First-principles data

Crystal  Symmetry  System  measured  Method  Remark  Result
LiTiCo6C2  P4/mmm, No. 123  -  -  MACE-MPA-0 (machine-learned potential)  -  G_H 76.29 GPa; isotropic Young's modulus in the Voigt–Reuss–Hill (VRH) scheme 201.9 GPa; elastic stiffness constant C11 361.8 GPa; elastic stiffness constant C12 105.5 GPa; elastic stiffness constant C13 111.5 GPa; elastic stiffness constant C33 335.2 GPa
BaCaTi2O6  Fm-3m  +1.5% biaxial strain in the (111) plane, other dimensions held  -  PBEsol  doubtful: the result may have an error that comes from the set-up or the analysis  hole effective mass (harmonic mean over directions) 1.238 m_e
ordered HgS0.5Te0.5  P3m1, No. 156  -  -  PW91  -  atomic volume 31.9 A^3/atom
CaGaSnH  P3m1, No. 156  -  -  r²SCAN  -  lowest ω_opt(Γ) (< 0 if imaginary) 126.3 cm^-1
Ga2AlP3  Cm, No. 8  -  -  AM05  doubtful  electron effective mass m* 0.29 m_e
ordered InP0.2As0.8  I-4, No. 82  ε_biax = -2% in the (001) plane  -  GFN1-xTB (tight binding)  without LO-TO splitting  highest phonon wavenumber at q = 0 (without LO–TO splitting) 337 cm^-1
LiBe2BO3F2  R32  -  -  PBE+D3(BJ)  doubtful  hole effective mass (harmonic mean over directions) 2.364 m_e
cinnabar-type HgTe  -  -  HgTe (F-43m): volume = 33.70 Å³/atom (diffraction)  r2SCAN+rVV10  -  atomic volume 30.8 A^3/atom